When Ti3Cu (P4/mmm) is measured, the volume is 15.53 Å³/atom (diffraction). Within r2SCAN, tetragonal Ti3Cu (No. 123) is found to have a volume of 15.7 Å³/atom.
cubic Rb2AuBr (No. 225) (in the Cs2AuBr lattice) was studied in PET-MAD-S 1.6 (machine-learned potential), where its lowest optical phonon at the zone centre (negative if imaginary) equals 45.83 cm⁻¹.
Within r2SCAN, tetragonal Co2PdPt5 (No. 139) (+2.4% uniaxial deformation along [001]) is found to have a volume of 14.6 Å³/atom.
Within rVV10, monoclinic CoV2S6 (No. 12) is found to have a volume of 17.8 Å³/atom.
Within r2SCAN, rhombohedral Pb3ZnSTe3 (No. 160) is found to have a formation energy of -0.45 eV/atom.
half-Heusler LiMgSb (F-43m) (on the lattice of LiMgBi) was studied in PBEsol, where its calculated band gap equals 1.14 eV.
Within HSE06, orthorhombic ordered HfTa0.5Nb0.5Ge (No. 71) (remark: without LO-TO splitting) is found to have a highest zone-center phonon of 282 cm-1.
tetragonal MnIr3 (No. 123) (+2.25% (110) biaxial strain, out-of-plane dimension fixed) was studied in PBEsol (remark: not the ground state), where its mean distance to the nearest neighbour equals 2.666 Å, its shortest distance from Mn to its first shell of neighbours equals 2.666 Å and its longest distance from Mn to its first shell of neighbours equals 2.726 Å.
Within r2SCAN, rhombohedral Al7P4As3 (No. 146) is found to have a density of 2.964 g/cm³, a mean distance to the nearest neighbour of 2.391 Å, a lattice constant a of 10.40 Å, a lattice constant c of 9.634 Å and a mean distance from As to its 4 nearest neighbours of 2.447 Å.
Within MS0, tetragonal SrTiPt (No. 129) (in the SrHfPt lattice) is found to have a density of states within about 0.2 eV of the Fermi level of 1.028 states/eV per atom.
tetragonal RuNiGe (No. 129) was studied in PBEsol, where its magnetic moment equals 0.21 μB/atom.
monoclinic scandium tantalate (ScTaO4) (No. 15) (-1.2% isotropic strain within the (001) plane) was studied in PBEsol, where its energy relative to the unstrained cell equals 2.511 meV/atom and its mean in-plane stress, positive in tension equals -3.141 GPa.